DFT results

SiTeS (P2₁/c, No. 14), phosphorus incorporated on the sulfur sublattice; r²SCAN+rVV10, against HSE06's band edges; depth of the deepest CTL from the closest band edge 1.25 eV; acceptor transition level of the dopant relative to the valence-band maximum 1.42 eV
NiAs-type CoAs; DFT-r2SCAN; maximum local moment m_max 0.52 μ_B; μ_0M 0.00 T; Fermi-level spin polarization magnitude 0.00 %; energy gain of the FM state over the most stable alternative spin configuration -5 meV per magnetic atom
Ti₂PbBaO₆ (Amm2, No. 38), (010) face; G₀W₀@r²SCAN, with the vacuum from r²SCAN (remark: a learned potential puts a cut that couldn't be used 0.17 J/m² lower); electron affinity from one-shot GW 2.86 eV; G0W0 ionization potential of the most stable surface 6.50 eV
BeGeAsP (Cc, No. 9), chromium incorporated on the germanium sublattice; r²SCAN, against HSE06's band edges; acceptor ionisation energy (E_A − E_V) 0.93 eV; depth of the deepest CTL from the closest band edge 0.45 eV
Sr3MnTiO7 (I4mm); r²SCAN+U; shear modulus μ 95 GPa; Young's modulus of elasticity 235 GPa
Sc₂O₃ (R3̄c, No. 167), magnesium incorporated on the scandium sublattice; the study of a defect (r²SCAN, against HSE06's band edges, with one trapped carrier's self-interaction removed); ΔE_f of the defect at midgap under optimal growth conditions for its formation -0.15 eV
AgLaOS (P4/nmm, No. 129); DFT-r2SCAN; crystallographic density D_x 6.50 g/cc; formation energy with respect to competing phases -16 meV atom⁻¹; energy of cohesion 5.37 eV atom⁻¹; vs experiment: density = 6.3 g/cm³ (directly measured, not from X-ray cell, measured density)
FeSi-type GaPd; DFT-r2SCAN; mean atomic volume 14.8 Å3/atom; vs experiment: volume = 14.68 Å³/atom (295 K, diffraction)
InBe₂Zr₂ (P4/mbm, No. 127), (211) face; DFT-r2SCAN; surface energy γ 2.03 J/m^2
Hf5Al3C (P63/mcm); DFT-r2SCAN; particle elongation (Gibbs–Wulff construction) 1.07; flatness of the equilibrium crystal habit 1; surface area fraction of the dominant form on the equilibrium crystal shape 32 %; Wulff-shape surface energy Σγ_hkl A_hkl/ΣA_hkl 2.00 J/m^2; formation energy of a 5 nm nanoparticle -0.246 eV atom⁻¹; degree of sphericity of the equilibrium crystal habit 0.97
Ti8C3N2 (C2/m), (20-1) surface; DFT-r2SCAN; surface energy γ 1.99 J/m^2
Ti₈ON₃ (C2/m, No. 12), (100) face; DFT-r2SCAN; surface energy γ 2.30 J/m^2